1. Ag2S3Si (P2_1/c, no. 14), substitutional Se on the S site (site 3 of 3), 1 in every 12 substituted: HSE06 theoretical max. energy gap near EF 2.441 eV, theoretical energy of the lowest unoccupied state relative to the highest occupied state 2.441 eV
2. SSeZr (P3m1, no. 156): HSE06+D3(BJ) theoretical max. energy gap near EF 0.954 eV, theoretical energy of the lowest unoccupied state relative to the highest occupied state 0.954 eV [measured: SSeZr (alloy, P-3m1): band gap 1.32 eV (optical absorption)]
3. B2MgS4 (I4/m, no. 87): r2SCAN+D3(BJ)-ATM theoretical max. energy gap near EF 2.390 eV, theoretical energy of the lowest unoccupied state relative to the highest occupied state 2.390 eV
4. BMg2N3Zn (P6_3/mmc, no. 194), substitutional Al on the Zn site, 1 in every 6 substituted: r2SCAN+rVV10 theoretical max. energy gap near EF 0.734 eV, theoretical energy of the lowest unoccupied state relative to the highest occupied state 0.000 eV
5. CaMgO6Ti2 (R3, no. 146), neutral O monovacancy (4-fold site), supercell of 40 atoms: DD-RSH-CAM theoretical max. energy gap near EF 3.828 eV, theoretical energy of the lowest unoccupied state relative to the highest occupied state 2.900 eV
6. Br3InMg (Pnma, no. 62), neutral Mg monovacancy, supercell of 40 atoms: DSH theoretical max. energy gap near EF 2.628 eV, theoretical energy of the lowest unoccupied state relative to the highest occupied state 2.628 eV
7. GeO4Si (P-42_1m, no. 113), neutral Si on the Ge site, supercell of 24 atoms: HSEsol theoretical max. energy gap near EF 5.234 eV, theoretical energy of the lowest unoccupied state relative to the highest occupied state 5.234 eV
8. Cr5Se8Tl (P-1, no. 2), substitutional Ti on the Cr site (site 1 of 3), 1 in every 10 substituted: HSE06 (remark: doubtful) theoretical max. energy gap near EF 0.826 eV
9. InKP (C2/m, no. 12), neutral interstitial Li, supercell of 36 atoms: HSE06 theoretical max. energy gap near EF 0.963 eV, theoretical energy of the lowest unoccupied state relative to the highest occupied state 0.000 eV
10. BaHLiO (P4/nmm, no. 129), neutral O monovacancy, supercell of 32 atoms: HSE06 theoretical max. energy gap near EF 2.426 eV, theoretical energy of the lowest unoccupied state relative to the highest occupied state 0.441 eV, net spin magnetic moment per cell 0.000 Bohr magnetons, largest on-site spin moment 0.000 Bohr magnetons
11. Co2Rb2RhS4 (Fmmm, no. 69): evGW0@r2SCAN theoretical max. energy gap near EF 0.682 eV, theoretical energy of the lowest unoccupied state relative to the highest occupied state 0.682 eV
12. Ba2AgO6I (R-3), Se substituting for I, 1 in 4: OFR2 theoretical max. energy gap near EF 0.538 eV, theoretical energy of the lowest unoccupied state relative to the highest occupied state 0.000 eV
13. InN8Sc6Y (P4/mmm, no. 123), neutral Sc monovacancy (site 2 of 3), supercell of 32 atoms: PBEsol (remark: doubtful) theoretical max. energy gap near EF 0.226 eV
14. vacancy-ordered double perovskite Br6Cs2Te, substitutional I on the Br site, 1 in every 24 substituted: DD-r2SCANH theoretical max. energy gap near EF 3.682 eV, theoretical energy of the lowest unoccupied state relative to the highest occupied state 3.682 eV [measured: undoped Br6Cs2Te (Fm-3m): optical gap 2.68 eV (powder, UV-visible absorption)]
15. H3LiMg (R-3, no. 148), substitutional Cd on the Li site, 1 in every 8 substituted: MGGAC theoretical max. energy gap near EF 3.728 eV, theoretical energy of the lowest unoccupied state relative to the highest occupied state 0.000 eV
16. Ge3Na2P3 (P-1, no. 2), substitutional Sn on the P site (site 3 of 3), 1 in every 18 substituted: HSE06 theoretical max. energy gap near EF 1.291 eV, theoretical energy of the lowest unoccupied state relative to the highest occupied state 0.000 eV
17. Ga8S4Se3Te (Pm, no. 6), substitutional Br on the S site (site 1 of 4), 1 in every 8 substituted: rVV10 theoretical max. energy gap near EF 0.329 eV, theoretical energy of the lowest unoccupied state relative to the highest occupied state 0.000 eV
18. AsO8VY2 (I-4m2, no. 119), neutral O interstitial, supercell of 36 atoms: r2SCAN theoretical max. energy gap near EF 3.149 eV, theoretical energy of the lowest unoccupied state relative to the highest occupied state 3.149 eV
19. Sc5In3N8 (Cmmm), neutral N vacancy (next to 1 In and 5 Sc), 32-atom cell: HSE06 theoretical max. energy gap near EF 1.254 eV, theoretical energy of the lowest unoccupied state relative to the highest occupied state 0.000 eV
20. Al2AsIn2P3 (Fmm2, no. 42), neutral In interstitial, supercell of 32 atoms: HSE06 (remark: doubtful) theoretical max. energy gap near EF 0.554 eV
21. Mo3S3Se2Te (P1, no. 1), neutral Mo monovacancy (next to 2 S, 2 Se and 2 Te), supercell of 36 atoms: HSE06+D3(BJ) (remark: doubtful) theoretical max. energy gap near EF 0.365 eV
22. Cs2ZnS2 (Ibam), neutral Cs vacancy, 30-atom cell: HISS theoretical max. energy gap near EF 3.024 eV, theoretical energy of the lowest unoccupied state relative to the highest occupied state 0.891 eV, net spin magnetic moment per cell 1 Bohr magnetons, largest on-site spin moment 0.381 Bohr magnetons
23. rhombohedral Bi2Se3 (R-3m, no. 166), substitutional C on the Se site (3-fold site), x_C = 4.76%: r2SCAN+D3(BJ) (remark: doubtful: the moment doesn't fit the electron count, so bands are partly filled on this k-mesh) theoretical max. energy gap near EF 0.436 eV, theoretical energy of the lowest unoccupied state relative to the highest occupied state 0.000 eV [measured: undoped Bi2Se3 (trigonal layered, R-3m): band gap 0.2 eV (optical measurement)]
24. corundum-type In2O3, substitutional As on the O site, 1 in every 24 substituted: HSEsol (remark: doubtful) theoretical max. energy gap near EF 1.016 eV [measured: undoped In2O3 (corundum (α), R-3c): optical gap 3.7 eV]
25. BiBr (P-1, no. 2), substitutional Sn on the Bi site (site 1 of 4), 1 in every 16 substituted: HSE06+D3(BJ) (remark: doubtful) theoretical max. energy gap near EF 0.504 eV [measured: undoped BiBr (C2/m): band gap 0.26 eV (4.2 K, scanning tunnelling spectroscopy away from step edges)]
26. GdGe2MnO7 (Cmme, no. 67): r2SCAN theoretical max. energy gap near EF 1.896 eV, theoretical energy of the lowest unoccupied state relative to the highest occupied state 1.896 eV
27. Ba2HfS4 (P2_1/m, no. 11): PBEsol0 theoretical max. energy gap near EF 4.142 eV, theoretical energy of the lowest unoccupied state relative to the highest occupied state 4.142 eV
28. ZrOTe (P4/nmm), I substituting for Te, 1 in 8: HSE06+D3(BJ) (remark: doubtful) theoretical max. energy gap near EF 1.315 eV, net spin magnetic moment per cell 0.000 Bohr magnetons, largest on-site spin moment 0.000 Bohr magnetons
29. BaO3Zr (I4/mcm, no. 140), substitutional Na on the Zr site, 1 in every 8 substituted: HSE06 (remark: doubtful: the cell isn't fully relaxed) theoretical max. energy gap near EF 3.613 eV, theoretical energy of the lowest unoccupied state relative to the highest occupied state 0.000 eV, net spin magnetic moment per cell 3 Bohr magnetons, largest on-site spin moment 0.455 Bohr magnetons [measured: undoped BaO3Zr (perovskite, Pm-3m): band gap 5.0 eV (powder, optical spectroscopy)]
30. Mg3Se4Te4Zn5 (Pm, no. 6), neutral Te monovacancy (site 2 of 4), supercell of 32 atoms: r2SCAN theoretical max. energy gap near EF 1.647 eV, theoretical energy of the lowest unoccupied state relative to the highest occupied state 1.647 eV
31. C2Mg (P4_2/mnm, no. 136): LDA theoretical max. energy gap near EF 2.676 eV, theoretical energy of the lowest unoccupied state relative to the highest occupied state 2.676 eV
32. CuSe2Y (P2_1/c, no. 14): HSE06 theoretical max. energy gap near EF 1.861 eV, theoretical energy of the lowest unoccupied state relative to the highest occupied state 1.861 eV